Simulation summary

- BiSc$_{2}$InN$_{4}$ (P4/mmm, no. 123): SevenNet-0 (machine-learned potential) (remark: without LO-TO splitting) maximum zone-center phonon frequency (no LO-TO splitting) 377 cm-1
- L12 trinickel silicide, lattice fixed to that of Ni$_{3}$Ge: PBEsol (remark: without LO-TO splitting) maximum zone-center phonon frequency (no LO-TO splitting) 296 cm-1
- Ag3Zn3AlSn (Pm): SevenNet-0 (machine-learned potential) (remark: without LO-TO splitting) maximum zone-center phonon frequency (no LO-TO splitting) 269 cm-1
- Si (C2/m), -0.8% biaxial strain in the (001) plane: PBEsol (remark: without LO-TO splitting) maximum zone-center phonon frequency (no LO-TO splitting) 536 cm-1; vs expt.: unstrained Si (diamond cubic, Fd-3m): highest zone-centre phonon = 520 cm⁻¹ (single crystal, micro-Raman)
- fluorite-type cobalt disilicide, biaxially strained by +2% in the (001) plane, cell otherwise fixed: PET-OMat-S (machine-learned potential) (remark: without LO-TO splitting) maximum zone-center phonon frequency (no LO-TO splitting) 314 cm-1
- BaAlPb (P$\bar{6}$m2, no. 187): PBEsol (remark: without LO-TO splitting) maximum zone-center phonon frequency (no LO-TO splitting) 276 cm-1
- Al2SeS (P-6m2): MACE-MPA-0+D3(BJ) (machine-learned potential) (remark: without LO-TO splitting) maximum zone-center phonon frequency (no LO-TO splitting) 437 cm-1
- MoS2, sheet: MACE-MPA-0 (machine-learned potential) (remark: without LO-TO splitting) maximum zone-center phonon frequency (no LO-TO splitting) 449 cm-1
- LiRhCuBi (F$\bar{4}$3m, no. 216): PET-OMAD-S (machine-learned potential) (remark: without LO-TO splitting) maximum zone-center phonon frequency (no LO-TO splitting) 335 cm-1
- GaAl$_{6}$As$_{6}$Sb (R3m, no. 160): PET-OMat-S+D3(BJ) (machine-learned potential) (remark: without LO-TO splitting) maximum zone-center phonon frequency (no LO-TO splitting) 385 cm-1
- α-beryllium bromide, uniaxial strain ∥ [001]: -3.6%: PBE+D3(BJ) (remark: without LO-TO splitting) maximum zone-center phonon frequency (no LO-TO splitting) 605 cm-1; vs expt.: unstrained BeBr2 (Ibam): highest zone-centre phonon = 585 cm⁻¹ (powder, Raman spectroscopy)
- Ag5CdSn2 (Pmm2): PBEsol (remark: without LO-TO splitting) maximum zone-center phonon frequency (no LO-TO splitting) 159 cm-1
- Ni$_{3}$Au$_{2}$Cd$_{3}$ (Pmmm, no. 47), (001) plane strained biaxially by -0.8%: PET-OMAD-S (machine-learned potential) (remark: without LO-TO splitting) maximum zone-center phonon frequency (no LO-TO splitting) 209 cm-1
- CoNiAl2 (P4/mmm): MEAM (force field) (remark: doubtful: it relaxed to a cell whose proportions differ from the given one's by over 8%; without LO-TO splitting) maximum zone-center phonon frequency (no LO-TO splitting) 437 cm-1
- carbon dioxide (C2, no. 5): PBEsol (remark: without LO-TO splitting) maximum zone-center phonon frequency (no LO-TO splitting) 1291 cm-1; vs expt.: CO2 (alpha-CO2 (cubic), Pa-3): highest zone-centre phonon = 2344 cm⁻¹ (film, 65 K, infrared transmission spectroscopy)
- ordered Sn$_{0.5}$Ge$_{0.5}$O$_{2}$ (Cmmm, no. 65): MACE-MPA-0 (machine-learned potential) (remark: without LO-TO splitting) maximum zone-center phonon frequency (no LO-TO splitting) 733 cm-1
- TiCo$_{3}$O$_{6}$ (R3, no. 146): MACE-MPA-0 (machine-learned potential) (remark: without LO-TO splitting) maximum zone-center phonon frequency (no LO-TO splitting) 590 cm-1
- wurtzite silicon carbide: WC (remark: without LO-TO splitting) maximum zone-center phonon frequency (no LO-TO splitting) 824 cm-1; vs expt.: SiC (3-layer polytype, F-43m): highest zone-centre phonon = 795 cm⁻¹ (Raman)
- ZnSnS3 (R-3): PET-OMat-S+D3(BJ) (machine-learned potential) (remark: without LO-TO splitting) maximum zone-center phonon frequency (no LO-TO splitting) 354 cm-1
- wurtzite magnesium telluride: PBE (remark: without LO-TO splitting) maximum zone-center phonon frequency (no LO-TO splitting) 254 cm-1
- LiSbF6 (R-3): PBE (remark: without LO-TO splitting) maximum zone-center phonon frequency (no LO-TO splitting) 602 cm-1
- wurtzite SiGe (P63mc), +3.6% biaxial strain in the (0001) plane, other dimensions held: r2SCAN (remark: without LO-TO splitting) maximum zone-center phonon frequency (no LO-TO splitting) 397 cm-1; vs expt.: Si0.5Ge0.5 (diamond-type random alloy, Fd-3m): highest zone-centre phonon = 490 cm⁻¹ (film, 300 K, Raman scattering)
- ZnAl7 (P4/mmm): r2SCAN (remark: without LO-TO splitting) maximum zone-center phonon frequency (no LO-TO splitting) 342 cm-1
- Y2PF3 (Cmmm), at 2 GPa: r2SCAN (remark: without LO-TO splitting) maximum zone-center phonon frequency (no LO-TO splitting) 541 cm-1